TaO(AsO4) (Pnma), neutral O vacancy, O-rich | DFT (r2SCAN) | E_f: 2.4 eV
Y9Co8Ga2Al5 (Pm) | DFT (r2SCAN) | V/N: 19 A^3/atom
CdInSbTe(11-20) surface (R3m) | r2SCAN+rVV10 | E_vac − E_VBM: 5.1 eV
Ac4Bi2O (I4/mmm) | DFT (r2SCAN) | net magnetic moment μ: 0.0 μB/atom
ZrNbC2(100) surface (Fd-3m) | DFT (r2SCAN) | vacuum work function: 3.5 eV
Cs6W2O9 (I4/m) | DFT (r2SCAN) | net magnetic moment μ: 0.0 μB/atom
TiO2 (C2/m) | DFT (r2SCAN) | V/N: 12 A^3/atom [experimental value: TiO2 (P42/mnm): volume = 10.40 Å³/atom (diffraction)]
Sr7CuIr16O48 (C2) | DFT (r2SCAN) | theoretical density: 7.49 g/cm3 | formation energy with respect to competing phases: 47 meV/atom | cohesive energy (E_coh): 5.00 eV atom⁻¹
Ti2Mn3Ge (P63/mmc) | DFT (r2SCAN) | average vacancy-set energy: 1.92 eV
YZn2AuO4 (P-3m1) | DFT (r2SCAN) | K_0: 134 GPa
Zr3(CN2)N3 (R3m) | DFT (r2SCAN) (remark: the magnetic order is undecided) | maximum atomic magnetic moment μ_max: 0.34 Bohr magnetons | magnetic polarization J: 0.10 T | Fermi-level spin polarization magnitude: 85 % | energy by which FM order is favored over the best competing order: -2 meV per magnetic atom
TbPtGe (Pnma) | DFT (r2SCAN) | formation energy from the elements: -1.2 eV atom⁻¹
Au2Hf3Zr4N6 (R-3m) | DFT (r2SCAN) | formation energy from the elements: -1.6 eV atom⁻¹
Ti3InGa2 (Pmma) | DFT (r2SCAN) | net magnetic moment μ: 0.0 μB/atom
ordered ScSe0.8S0.2 (I4/m) | DFT (r2SCAN) | net magnetic moment μ: 0.0 μB/atom
CsSe3S3 (P1) | r2SCAN+rVV10 | theoretical band gap E_g: 1.4 eV
GeWO4 (P21/c) | DFT (r2SCAN) | K_0: 68 GPa
Bi2O2(SO4) (C2/c) | hybrid DFT (HSE06) | theoretical minimum direct band gap: 4.48 eV | theoretical band gap including spin-orbit coupling: 3.56 eV | theoretical density: 7.59 g/cm3 | formation energy with respect to competing phases: -21 meV/atom
TiTaN2(20-21) surface (P-6m2) | DFT (r2SCAN) | specific surface energy: 2.7 J/m^2
SrLaAlGeO6(211) surface (F-43m) | DFT (r2SCAN) (remark: may be polar) | specific surface energy: 2.4 J/m^2
rocksalt CeC | DFT (r2SCAN) | G: 42 GPa | Young's modulus of elasticity: 113 GPa
Pt6InGa5 (P6/mmm) | DFT (r2SCAN) | theoretical density: 12.58 g/cm3 | formation energy with respect to competing phases: 91 meV/atom | cohesive energy (E_coh): 4.83 eV atom⁻¹ | DOS at E_F: 0.26 per eV per atom
PbIn15O24 (P1) | hybrid DFT (HSE06) | theoretical density: 7.27 g/cm3 | formation energy with respect to competing phases: 18 meV/atom
Nb2Fe9Ni3P7 (P-6) | DFT (r2SCAN) | theoretical band gap E_g: 0.0 eV